Calculated properties

[DFT-LDA] WMoSeTe3 [P3m1], +1% biaxial strain in the (0001) plane: directional harmonic mean hole mass ⟨1/m_h*⟩⁻¹ = 1.190 m_0
[PBE+D3(BJ)] Bi2Te2Se [R-3m], -4.5% biaxial strain in the (0001) plane: lattice parameter a = 4.105 Å, c-axis length = 31.23 Å, ρ_calc = 8.224 g/cm^3, ⟨d_NN⟩ = 3.022 Å, minimum first-shell coordination distance d_min of Se = 3.049 Å, longest Se bond length in the first coordination shell = 3.049 Å [experiment: unstrained Bi2Te2Se (R-3m): a = 4.281, c = 29.922 Å (powder X-ray diffraction); unstrained Bi2Te2Se (kawazulite, R-3m): density 7.5 g/cm³]
[DFT (PBE)] SnGeO2S2 [Cmmm]: lattice parameter a = 6.667 Å, lattice parameter b = 8.427 Å, c-axis length = 3.405 Å, ρ_calc = 4.991 g/cm^3, ⟨d_NN⟩ = 2.150 Å, minimum first-shell coordination distance d_min of Ge = 2.032 Å
[DFT (PBEsol)] In2AlNSb2 [I-4m2], -2% biaxial strain in the (001) plane: volume per atom = 25 Å^3/atom
[PBE0] zinc-blende ScN [F-43m], at 4.5 GPa: calculated lowest direct band-gap energy E_dir = 4.383 eV [experiment: ScN (rock-salt, Fm-3m) at ambient pressure: smallest direct gap 2.1 eV]
[DFT (PBE)] body-centered cubic Ni: net magnetic moment μ = 0.6 μB/atom [experiment: Ni (bcc, Im-3m): saturation moment per atom 0.52 μB (film under 3.5 nm thick on GaAs(001))]
[DFT (r2SCAN)] KMnSbO4 [R-3]: net magnetic moment μ = 0.0 μB/atom
[DFT (PBE)] Nd3Fe6Rh3Si5 (neodymium iron rhodium silicide) [P-62m]: E_f = -0.3 eV/atom
[DFT (PBEsol)] MgZnSi2O6 [C2/c], +0.75% shear strain between [100] and [010] (remark: doubtful): directional harmonic mean hole mass ⟨1/m_h*⟩⁻¹ = 4.804 m_0
[DFT (r2SCAN)] Ba2TiSnO6 (barium titanium tin oxide) [P4/mmm], -1% biaxial strain in the (110) plane: E(ε) − E(0) = 3.155 meV/atom, mean in-plane stress σ_∥ (positive = tensile) = -3.492 GPa
[DFT (PBEsol)] AuCuSn2 intermetallic [P-3m1], +1% biaxial strain in the (0001) plane: volume per atom = 21 Å^3/atom
[DFT-LDA] VSnS4 (vanadium tin sulfide) [P2/m]: net magnetic moment μ = 0.1 μB/atom
[CHGNet 0.3.0 (machine-learned potential)] K2NiF4-type Sr2MnO4, +1.6% biaxial strain in the (001) plane, other dimensions held: E(ε) − E(0) = 3.217 meV/atom, mean in-plane stress σ_∥ (positive = tensile) = 2.382 GPa
[DFT (PBE)] Sc2YN3 (scandium yttrium nitride) [Immm] (remark: doubtful): lowest q = 0 optical phonon frequency ν_opt (minus sign if imaginary) = 105.5 cm-1
[DFT (PBE)] cubic K2ReBr6, -1% biaxial strain in the (111) plane (remark: not the ground state): maximum local spin moment = 1.932 μ_B, E(ε) − E(0) = 0.483 meV/atom, mean in-plane stress σ_∥ (positive = tensile) = -0.233 GPa
[DFT (PBE)] HfNbN2 (hafnium niobium nitride) [P-6m2], on the lattice of HfMoN2 (remark: without LO-TO splitting): highest Γ-point phonon frequency = 641 cm-1
[SCAN] CsICl2 [R-3m]: volume per atom = 35 Å^3/atom [experiment: volume 35.27 Å³/atom (diffraction)]
[DFT (PBEsol)] TiAl2N3 (titanium aluminum nitride) [Pmmn]: volume per atom = 9 Å^3/atom
[AM05] Zr4V4W3Re intermetallic [C2/m], +2% uniaxial strain along [100], other dimensions held (remark: doubtful): average DOS within approximately ±0.4 eV of the Fermi level = 0.945 states/eV per atom
[WC] Fe3ZnC [Pm-3m]: net magnetic moment μ = 0.8 μB/atom
[DFT (PBEsol)] Ta3Ru2 intermetallic [P4/mmm], at 4.5 GPa: lattice parameter a = 3.167 Å, c-axis length = 15.60 Å, ρ_calc = 15.82 g/cm^3, ⟨d_NN⟩ = 2.721 Å, minimum first-shell coordination distance d_min of Ta = 2.700 Å, longest Ta bond length in the first coordination shell = 3.266 Å
[hybrid DFT (HSE06)] Sc4GeTe7 [P-3m1]: calculated lowest direct band-gap energy E_dir = 1.613 eV
[DFT (PBE)] Pt2Pd4GeSi2 [Amm2], +0.8% uniaxial strain along [001]: volume per atom = 15 Å^3/atom
[SCAN] MnO [R-3m], +2% uniaxial strain along [11-20]: directional harmonic mean hole mass ⟨1/m_h*⟩⁻¹ = 0.824 m_0, maximum local spin moment = 4.434 μ_B [experiment: unstrained MnO (NaCl type, rhombohedrally distorted, R-3m): ordered moment 4.7 μB (for Mn)]
[MACE-MPA-0 (machine-learned potential)] Sc3YB2N6 [Cm]: volume per atom = 15 Å^3/atom
[AM05] ordered Na0.5Li2.5As [P3m1]: CBM effective mass = 0.33 m_0
[rev-vdW-DF2] ScBN2 [Aem2], on the lattice of GaBN2: calculated VBM–CBM gap = 0.9 eV
[DFT (PBEsol)] LiV2O4 spinel: lattice parameter a = 8.148 Å, ρ_calc = 4.244 g/cm^3, ⟨d_NN⟩ = 1.918 Å, minimum first-shell coordination distance d_min of V = 1.961 Å, longest V bond length in the first coordination shell = 1.961 Å [experiment: a = 8.24 Å (cubic spinel, diffraction)]
[DFT (PBE)] VPt2Se6 (vanadium platinum selenide), two-dimensional crystal: calculated VBM–CBM gap = 0.0 eV
[DFT (PBEsol)] GePN3 [Amm2]: ρ_calc = 4.090 g/cm^3, ⟨d_NN⟩ = 1.686 Å, lattice parameter a = 2.828 Å, lattice parameter b = 5.229 Å, c-axis length = 7.996 Å, mean distance between the germanium site and the 5 closest atoms = 1.910 Å
[DFT-LDA] BiFe2AlO6 (bismuth iron aluminum oxide) [R3], +3.6% shear strain between [1-100] and [0001]: net magnetic moment μ = 0.0 μB/atom
[DFT (PBEsol)] Ta3Si3C5 [Cm], +1% biaxial strain in the (001) plane: longest Si bond length in the first coordination shell = 2.114 Å, ε_zz (z normal to the (001) plane) = -0.504 %